Simulation summary

Mg4STe3 in P3m1 / r2SCAN meta-GGA / V/N 31 Å^3/atom
Cu5BiO5 in C2/m / r2SCAN meta-GGA / V/N 12 Å^3/atom
HfNbS4 in P-3m1, +0.8% uniaxial strain along [1-100] / rVV10 / V/N 21 Å^3/atom
C6H3I3 in P2_12_12_1, at 6 GPa / PET-MAD-S 1.6+D3(BJ) (machine-learned potential) / V/N 14 Å^3/atom; vs observed: C6H3I3 (P212121) at ambient pressure: volume 18.62 Å³/atom (161 K, diffraction)
B7NP6 in I-4m2, +1.5% biaxial strain in the (001) plane / SevenNet-0 (machine-learned potential) / V/N 11 Å^3/atom
NbMoIr6 in P-6m2, +1.6% uniaxial strain along [1-100] / r2SCAN meta-GGA / V/N 15 Å^3/atom
Mn2Co2Al7 in C2/m / MACE-MPA-0 (machine-learned potential) / V/N 13 Å^3/atom
RbKCdO2 in I4mm, -1.5% biaxial strain in the (001) plane / HSE06 hybrid DFT / V/N 23 Å^3/atom
stannite-type CuMn2InSe4 in I-42m, +1% uniaxial strain along [110] / GGA-PBEsol / V/N 24 Å^3/atom
MgAuSb in F-43m, -1% biaxial strain in the (001) plane / TM / V/N 22 Å^3/atom
CuAu-type NbIr / SCAN / V/N 15 Å^3/atom; vs observed: volume 15.65 Å³/atom (diffraction)
TaNiB in Cmcm, at 4 GPa / BEEF-vdW / V/N 11 Å^3/atom
MgZn5Se6 in P-62m / vdW-DF-cx / V/N 23 Å^3/atom
Mg2Hg2SeTe3 in P3m1 / r2SCAN meta-GGA / V/N 33 Å^3/atom
CoNi2Sb8 in P-1 / BEEF-vdW / V/N 23 Å^3/atom
USi3 in Pm-3m, +1.5% biaxial strain in the (001) plane / LDA+SOC / V/N 16 Å^3/atom; vs observed: unstrained USi3 (Pm-3m): volume 16.44 Å³/atom (diffraction)
Zr2Ru6C in Fm-3m / DFT-LDA / V/N 14 Å^3/atom
Al5Ga3Sb4As4 in Cm / PET-MAD-S 1.6 (machine-learned potential) / V/N 26 Å^3/atom
TiAlO3 in Pnma, -3% uniaxial strain along [010] / GGA-PBEsol / V/N 9 Å^3/atom
PbHg2Zn2Se5 in R3m / r2SCAN meta-GGA / V/N 28 Å^3/atom
C6H8Cl2N2Ni in P2/c, at 4.5 GPa / r²SCAN+rVV10 / V/N 9 Å^3/atom
Pu2SOBr2 in P-4m2 / r2SCAN meta-GGA / V/N 24 Å^3/atom
alpha-AgAlO2, -0.75% uniaxial strain along [11-20] / GGA-PBEsol / V/N 11 Å^3/atom; vs observed: unstrained AgAlO2 (P63/mmc): volume 11.09 Å³/atom (diffraction)
Co2TiSi2 in I4/mmm / HSE06 hybrid DFT / V/N 12 Å^3/atom